hexagonal perovskite Ba5Nb4O15, start: r²SCAN | GW (G₀W₀@r2SCAN) | theoretical electronic band gap 4.51 eV; vs experiment: band gap = 3.85 eV (layered perovskite)
NaMn3Cl8 [C2/m] | HSE06 | theoretical electronic band gap 0.91 eV
YZr5N4 [C2/m, #12] | r2SCAN | theoretical electronic band gap 0.00 eV
Sr2MnS3 [Pnma, #62] | r2SCAN+rVV10 | theoretical electronic band gap 2.12 eV
CuMg2InSe4 [Cm, #8] | HSE06 | theoretical electronic band gap 1.00 eV
ZnAs2 [I4122] | HSE06 | theoretical electronic band gap 1.10 eV; vs experiment: ZnAs2 (P21/c): band gap = 0.9 eV (298 K)
V8Ni [I4/mmm, #139] | r2SCAN | theoretical electronic band gap 0.00 eV
Cu2SiTe3 [Cmc21, #36] | HSE06 | theoretical electronic band gap 0.87 eV
Ag2BeSiS4 [Pc] | HSE06 | theoretical electronic band gap 3.59 eV
InSbO4 [P2/c, #13], NM calculation | r2SCAN | theoretical electronic band gap 1.89 eV
ordered In0.5Ga0.5N [Pmc21, #26] | HSE06 | theoretical electronic band gap 1.63 eV; vs experiment: In0.5Ga0.5N (alloy, wurtzite, P63mc): band gap = 1.75 eV (film, 295 K, optical absorption)
tetragonal HgO | HSE06 | theoretical electronic band gap 0.00 eV; vs experiment: HgO (Pnma): band gap = 2.15 eV (300 K)